* kesterite-type copper zinc germanium sulfide, structure from r2SCAN relaxation: PBE0 theoretical lowest direct bandgap 2.57 eV [measured: band gap = 2.11 eV (10 K, optical transmission)]
* Ca2MgSi2O7 [P-421m]: PBE+D3 theoretical lowest direct bandgap 5.06 eV
* parawollastonite-type cadmium metasilicate: HSE06 theoretical lowest direct bandgap 4.47 eV [measured: band gap = 5.1 eV (powder, 10 K, synchrotron UV-VUV luminescence excitation edge)]
* In4Ba5Te4S7 [#44], after r2SCAN+rVV10 structural relaxation: HSE06 theoretical lowest direct bandgap 2.05 eV [measured: band gap = 2.13 eV (optical absorption edge)]
* Rb5Li6B11O22 [C2], on the r2SCAN structure: G₀W₀@r2SCAN theoretical lowest direct bandgap 7.93 eV
* Mo3Ni2O8 [#186]: r2SCAN+U theoretical lowest direct bandgap 2.28 eV
* BaNd2CuO5 [P4/mbm]: PBE0 (remark: 4f levels left out) theoretical lowest direct bandgap 4.63 eV
* SbSeI [Pnma], on the r2SCAN+rVV10 structure: G₀W₀@r2SCAN theoretical lowest direct bandgap 2.24 eV